With LDA, we obtain for Si3C2Ge (P3m1) an average DOS within approximately ±0.2 eV of the Fermi level of 0.251 states/eV per atom. With PBE, we obtain for YPbPS (P4/mmm) (-1.2% biaxial strain in the (001) plane) a strain perpendicular to the (001) plane of 0.315 %. With LDA, we obtain for Mg2ZnO3 (P-3m1) an a of 2.963 Å, a lattice parameter c of 7.223 Å, a ρ of 4.899 g/cm3, an average nearest-neighbor distance of 2.083 Å, a d_min(Mg–first shell) of 2.073 Å and a d_max from Mg to its first coordination shell of 2.089 Å. With r2SCAN, we obtain for MoNbN2 (P-3m1) (under biaxial strain of +1.6% in the (0001) plane) an average DOS within approximately ±0.2 eV of the Fermi level of 0.406 states/eV per atom and an average band velocity magnitude at EF of 5.767 10⁵ m/s. Calculations on hafnium germanate (Cmmm) with SevenNet-0 (machine-learned potential) yield a Voigt–Reuss–Hill shear modulus of 106.2 GPa, an E_Hill of 271.9 GPa, a νH of 0.281, an aggregate compressional wave velocity VP of 6.686 km/s, a vt (polycrystal) of 3.693 km/s and a Debye temperature from elastic constants of 547.5 K. Calculations on NiMnCl4 (Cmmm) with HSE06 yield a net magnetization of 0.50 Bohr magnetons per atom. Calculations on CoTi (P-6m2) with r2SCAN yield an average DOS within approximately ±0.2 eV of the Fermi level of 1.285 states/eV per atom and an average band velocity magnitude at EF of 2.342 10⁵ m/s. With PET-OMAD-S (machine-learned potential), we obtain for AlGaAsSb (P3m1) (ε_biax = +2% in the (0001) plane, all other strains zero) an E_strained − E_unstrained of 8.415 meV atom⁻¹ and a mean biaxial stress (tension positive) of 2.555 GPa. With rev-vdW-DF2, we obtain for Ge2BiSb3Se8 (Cm) an average distance from the Se site to its first coordination shell of 2.882 Å. With PBE, we obtain for ZrCo2Si6 (P-3m1) a mean atomic volume of 14.7 Å³ per atom. Calculations on PdMoTe4 (P-3m1) (at 1.5 GPa) with LDA yield a calculated band gap Eg of 0.00 eV. Calculations on IrNiCuAl3 (Cmcm) (on the lattice of CoNiCuAl3) with PBEsol yield an average DOS within approximately ±0.4 eV of the Fermi level of 0.364 states/eV per atom. With GFN1-xTB (tight binding), we obtain for ordered Si0.5Sn0.5 (P3m1) an elastic stiffness constant C44 of 20.85 GPa, a νH of 0.329, an empirical Vickers hardness estimate of 3.550 GPa, an aggregate compressional wave velocity VP of 4.545 km/s, a vt (polycrystal) of 2.296 km/s and a Debye temperature from elastic constants of 254.4 K. Calculations on NbTaCN (Pmm2) (under uniaxial strain of +2% in the [010] direction, other dimensions fixed) with PBE yield an average DOS within approximately ±0.2 eV of the Fermi level of 0.551 states/eV per atom, an E_strained − E_unstrained of 10.51 meV atom⁻¹ and a uniaxial stress σ (positive in tension) of 14.81 GPa. Calculations on B6N5P (P-6m2) with LDA yield a calculated lowest direct bandgap of 0.191 eV. Calculations on Nb2CaBaO6 (Fm-3m) with vdW-DF-cx yield a formation enthalpy of -3.10 eV atom⁻¹. Calculations on Al3GaP2As2 (Pm) (uniaxial strain ε = +2.4% along [001]) with PBEsol+SOC yield a mh* (harmonic average over directions) of 0.243 mₑ. With rigid-ion Morse (force field), we obtain for Sn2ZnMgO6 (Pmc21) a softest optical mode frequency at q = 0 (negative if unstable) of 17.72 cm^-1. With GFN1-xTB (tight binding), we obtain for ordered Ge0.125Si0.875 (R3m) (under biaxial strain of -1.5% in the (0001) plane) an E_strained − E_unstrained of 5.690 meV atom⁻¹ and a mean biaxial stress (tension positive) of -2.803 GPa. When unstrained Al2O3 (R-3c) is measured, the volume is 8.48 Å³/atom (diffraction). Calculations on aluminium oxide (R-3) (uniaxial strain ε = -1% along [0001]) with rigid-ion Morse (force field) yield a mean atomic volume of 8.6 Å³ per atom. Calculations on Heusler InNi2Ti with PBEsol yield a mean atomic volume of 13.8 Å³ per atom. Calculations on Ti2CN (Pmm2) (ε_biax = +2.4% in the (100) plane, all other strains zero) with GFN1-xTB (tight binding) yield an E_strained − E_unstrained of 17.54 meV atom⁻¹ and a mean biaxial stress (tension positive) of 10.70 GPa. With rigid-ion Morse (force field), we obtain for ordered Zr0.25Ti0.75O2 (Cmmm) (under +1.5% shear between [100] and [010]) (remark: without LO-TO splitting) a highest optical phonon frequency at Γ of 918 cm^-1. With MS2, we obtain for a sheet of PbCdO2 (-2% in-plane biaxial strain) (remark: doubtful) an IP of 4.05 eV. Calculations on beta-strontium bromide with PW91 yield a K0 of 30 GPa. With r2SCAN, we obtain for ordered In0.5Ga0.5P (P4/mmm) a mean atomic volume of 20.4 Å³ per atom. Calculations on Ga2La (P6/mmm) (in the unit cell of LaCu2) with PBEsol (remark: without LO-TO splitting) yield a highest optical phonon frequency at Γ of 258 cm^-1. With MACE-MPA-0 (machine-learned potential), we obtain for AlOs2Nb (Fm-3m) a formation enthalpy of -0.45 eV atom⁻¹. With MACE-MPA-0+D3(BJ) (machine-learned potential), we obtain for MgTe (Fm-3m) a Voigt–Reuss–Hill shear modulus of 26.87 GPa, an E_Hill of 67.62 GPa, a νH of 0.258, an aggregate compressional wave velocity VP of 4.073 km/s, a vt (polycrystal) of 2.326 km/s and a Debye temperature from elastic constants of 261.8 K. With PBE, we obtain for a sheet of ordered In0.5Ga0.5Se (+1.6% in-plane uniaxial strain perpendicular to the shortest lattice vector, other dimensions fixed) an average nearest-neighbor distance of 2.597 Å, a thickness excluding van der Waals radii of 5.095 Å, a d_min(In–first shell) of 2.646 Å and a d_max from In to its first coordination shell of 2.653 Å. With PBE, we obtain for W2TiVO8 (Immm) (-2.4% biaxial strain in the (001) plane) (remark: not the ground state) an average DOS within approximately ±0.4 eV of the Fermi level of 0.389 states/eV per atom, an electron spin polarization in an energy window around EF of 17.29 %, a maximum atom-resolved spin moment of 1.197 μB and a mean biaxial stress (tension positive) of -16.25 GPa. With r2SCAN, we obtain for Cs2AuScI6 (P4/mmm) a formation enthalpy of -1.39 eV atom⁻¹.